{"formula": "Bi5Ga2O12", "sg": "C2/m", "xc": "DFT (r2SCAN)", "remark": "the magnetic order is undecided", "net magnetic moment μ [μ_B/atom]": 0.05}
{"formula": "Fe4RhGe", "sg": "P4/mmm", "xc": "r2SCAN+DMFT at 600 K with a fixed double counting, paramagnetic, with an assumed rate for phonons", "DMFT-calculated specific electrical resistance at 600 K [μΩ-cm]": 122, "DMFT thermopower in the paramagnetic state at 600 K [μV/K]": 5}
{"formula": "MgSb4Se7", "sg": "P-3m1", "xc": "hybrid DFT (HSE06)", "calculated Eg [eV]": 0.51}
{"formula": "GdMn3V4O12", "sg": "Im-3", "xc": "hybrid DFT (HSE06)", "cutoff MFP giving half of the total lattice thermal conductivity at 300 K by the BTE with the HSE06 hybrid functional [nm]": 3.2, "proportion of heat-carrying phonon scattering due to 4-phonon interactions at 300 K (Peierls-Boltzmann equation, HSE06 hybrid functional) [%]": 7.0}
{"formula": "Co2ZnGa", "sg": "I4/mmm", "xc": "DFT (r2SCAN)", "V/N [Å3/atom]": 11.7}
{"formula": "Mg2Ga5", "sg": "I4/mmm", "xc": "DFT-PBEsol", "bulk resistivity at room temperature [μΩ-cm]": 16.7}
{"formula": "Cd4ZnSe5", "sg": "I-4", "case": "temperature: 900, bands: hse06, carriers: electrons, doping: 19", "xc": "derived from AMSET without the carriers' screening of phonons (r2SCAN's bands fitted to HSE06's, with spin-orbit coupling), and from the phonons' Boltzmann equation (r2SCAN+rVV10)", "peak n-type ZT at 900 K with the lattice thermal conductivity scaled from 300 K": 0.294}
{"formula": "BaHgSn", "sg": "P6_3/mmc", "xc": "r2SCAN+rVV10, with independent particles", "film extinction coefficient at 248 nm": 2.02, "248 nm refractive index (RI) of the film": 1.66}
{"formula": "SrNi4Sn2", "sg": "I4/mcm", "xc": "r2SCAN+rVV10, for its lowest face", "surface energy γ [J/m^2]": 1.33, "workfunction ϕ [eV]": 3.93}
{"formula": "Rb2CuTaTe4", "sg": "Fddd", "case": "temperature: 300", "xc": "Boltzmann equation in r2SCAN+rVV10", "average κL at 300 K (BTE, r2SCAN) [W m-1 K-1]": 0.49, "κ_lat along the lowest-conductivity axis (T = 300 K, BTE, r²SCAN) [W m-1 K-1]": 0.25, "lattice thermal conductivity anisotropy ratio κ_max/κ_min at 300 K (BTE, r2SCAN)": 3.15, "mean relative phonon linewidth at 300 K (BTE, r2SCAN) [%]": 5.55, "relative coherence contribution to the lattice thermal conductivity at 300 K (BTE, r2SCAN) [%]": 19.62}
{"formula": "Mg3ZnGa3", "sg": "C2/m", "case": "(001) facet", "xc": "DFT (r2SCAN)", "surface energy γ [J/m^2]": 0.82}
{"formula": "Ta2Re", "sg": "I4/mmm", "xc": "the Boltzmann equation for a metal (on r2SCAN's electron-phonon coupling, with PBEsol's spin-orbit correction)", "electron λ_mfp (300 K, r2SCAN, any SOC correction applied) [nm]": 22.4, "resistivity due to electron-phonon scattering at 300 K [μΩ-cm]": 5.95, "ρ(300 K) for 8 nm × 8 nm wire (r2SCAN, SOC-corrected where applicable) [μΩ-cm]": 19.0, "electron Drude lifetime τD at T = 300 K from r2SCAN, with spin–orbit correction if any [fs]": 27.1, "resistivity anisotropy ρ_max/ρ_min (r2SCAN, with any spin-orbit correction)": 1.92, "minimum over directions of the phonon-limited resistivity ρ at 300 K (r2SCAN, with SOC correction if any) [μΩ-cm]": 5.00}
{"formula": "SrNb8O14", "sg": "Pbam", "xc": "AMSET without the carriers' screening of phonons (r2SCAN's bands fitted to HSE06's, with spin-orbit coupling)", "fraction of hole scattering due to polar phonons in the pure crystal at 600 K [%]": 96, "p-type power factor anisotropy at 600 K (AMSET, best-axis peak over worst-axis value at the same doping)": 2.7, "maximum p-type power factor along the best axis at 600 K from AMSET [μW/(cm K²)]": 3.8, "electrical conductivity σ computed with AMSET for 10¹⁹ cm⁻³ hole doping at 600 K [S/cm]": 1, "AMSET carrier mobility at a p-type doping level of 10¹⁹ cm⁻³ and T = 600 K [cm2/V·s]": 1}
{"formula": "CdZn3Se4", "sg": "P-43m", "xc": "r2SCAN+rVV10", "calculated Eg [eV]": 1.56, "lab value": "CdZn3Se4 (alloy, F-43m): band gap = 2.46 eV (film, 15 K, photoluminescence)"}
{"formula": "BSe", "sg": "R-3m", "xc": "r2SCAN+rVV10", "net magnetic moment μ [μ_B/atom]": 0.00}
{"formula": "Cd2GeS4", "sg": "I-4", "xc": "r2SCAN+rVV10", "incompressibility [GPa]": 40}
{"formula": "In2Ga4O9", "sg": "C2/m", "case": "temperature: 300", "xc": "Boltzmann equation in r2SCAN", "average κL at 300 K (BTE, r2SCAN) [W m-1 K-1]": 11.70, "κ_lat along the lowest-conductivity axis (T = 300 K, BTE, r²SCAN) [W m-1 K-1]": 8.96, "lattice thermal conductivity anisotropy ratio κ_max/κ_min at 300 K (BTE, r2SCAN)": 1.66, "mean relative phonon linewidth at 300 K (BTE, r2SCAN) [%]": 1.28, "relative coherence contribution to the lattice thermal conductivity at 300 K (BTE, r2SCAN) [%]": 4.57}
{"formula": "Y5Ru2O12", "sg": "C2/m", "xc": "hybrid DFT (HSE06)", "calculated Eg (direct) [eV]": 2.25}
{"formula": "Ba2ZnSb2", "sg": "Ibam", "xc": "DFT (r2SCAN)", "aa component of the lattice thermal conductivity tensor at 300 K (BTE with r2SCAN force constants) [W m-1 K-1]": 1.46, "lattice thermal conductivity along the b axis at 300 K (BTE, r2SCAN) [W m-1 K-1]": 1.20, "c-axis lattice thermal conductivity at 300 K from the Boltzmann transport equation with r2SCAN [W m-1 K-1]": 1.69, "MFP below which phonons contribute 50% of κ_lat at 300 K (r²SCAN, BTE) [nm]": 22.0, "isotopically pure average lattice thermal conductivity at 300 K (r2SCAN, BTE) [W m-1 K-1]": 1.45, "relative weight of four-phonon processes in the scattering of heat-conducting phonons at 300 K (r2SCAN Boltzmann transport) [%]": 6.2}
{"formula": "Cu2Al2TeS3", "sg": "C2", "xc": "Boltzmann equation in r2SCAN", "relative coherence contribution to the lattice thermal conductivity at 300 K (BTE, r2SCAN) [%]": 2.06, "lattice thermal conductivity anisotropy ratio κ_max/κ_min at 300 K (BTE, r2SCAN)": 1.26, "κ_lat along the lowest-conductivity axis (T = 300 K, BTE, r²SCAN) [W m-1 K-1]": 5.00, "mean relative phonon linewidth at 300 K (BTE, r2SCAN) [%]": 3.20, "average κL at 300 K (BTE, r2SCAN) [W m-1 K-1]": 5.73}
{"formula": "LiZnPS4", "sg": "I-4", "xc": "derived from AMSET without the carriers' screening of phonons (r2SCAN's bands fitted to HSE06's, with spin-orbit coupling), and from the phonons' Boltzmann equation (r2SCAN+rVV10)", "peak p-type ZT at 900 K with the lattice thermal conductivity scaled from 300 K": 0.227}
{"formula": "La5CO4", "sg": "Immm", "xc": "DFT (r2SCAN)", "incompressibility [GPa]": 122}
{"formula": "BaMg2Sb2", "sg": "P-3m1", "xc": "G0W0 with the Wannier-Mott model (from r2SCAN)", "remark": "estimated for the indirect exciton, with the direct one at 2.38 eV, and with the binding by the Wannier-Mott model", "calculated Eg^opt (G0W0+BSE) [eV]": 1.67}
{"formula": "AgZnGaTe3", "sg": "I-42d", "xc": "DD-r2SCANH with spin-orbit coupling", "calculated Eg [eV]": 1.19}